Experiment gives CrFeCoGe (F-43m) a saturation moment per atom of 0.75 μB (polycrystal, 5 K, M(H) in a PPMS).
Task: estimate the PBEsol result for quaternary Heusler CrFeCoGe [F-43m].
Answer: magnetization M 0.75 Bohr magnetons per atom